{"compound": "AgScTe2", "space_group": "#156", "method": "r²SCAN+rVV10", "atomic volume [A^3/atom]": 29}
{"compound": "MnV2O5", "space_group": "#15", "method": "r²SCAN+U", "atomic volume [A^3/atom]": 12}
{"compound": "CsGeCl3", "space_group": "#6", "method": "HSEsol", "atomic volume [A^3/atom]": 34}
{"compound": "La2Cd9Bi8", "space_group": "Pm", "method": "DFT (r2SCAN)", "atomic volume [A^3/atom]": 33}
{"compound": "LiCuThSe3", "space_group": "#63", "method": "hybrid DFT (HSE06)", "atomic volume [A^3/atom]": 27}
{"compound": "Ca3Ru6Ga2Ge4", "space_group": "#139", "method": "DFT (r2SCAN)", "atomic volume [A^3/atom]": 18}
{"compound": "ZrNi2ZnSb2", "space_group": "#122", "method": "DFT-PBE", "atomic volume [A^3/atom]": 19}
{"compound": "CdI2-type CoO2", "method": "DFT (r2SCAN)", "atomic volume [A^3/atom]": 10, "experiment": "CoO2 (Cm): volume = 10.12 Å³/atom (diffraction)"}
{"compound": "LiYP2Se6", "space_group": "#163", "method": "r²SCAN+D4", "atomic volume [A^3/atom]": 26}
{"compound": "LiGaH4", "space_group": "#152", "method": "DFT (r2SCAN)", "atomic volume [A^3/atom]": 13}
{"compound": "CoBe3", "space_group": "#194", "method": "DFT (r2SCAN)", "atomic volume [A^3/atom]": 8}
{"compound": "CsLu3As2Se2", "space_group": "#166", "method": "r²SCAN+rVV10", "atomic volume [A^3/atom]": 26}
{"compound": "La2Pt3Ge5", "space_group": "P4/nmm", "method": "DFT (r2SCAN)", "atomic volume [A^3/atom]": 20}
{"compound": "Ba3SrB8O16", "space_group": "#30", "method": "r²SCAN+rVV10", "atomic volume [A^3/atom]": 13}
{"compound": "NiAuF6", "space_group": "#2", "method": "r²SCAN+U", "atomic volume [A^3/atom]": 14}
{"compound": "Cs2AuBi", "space_group": "#51", "method": "r²SCAN+rVV10", "atomic volume [A^3/atom]": 52}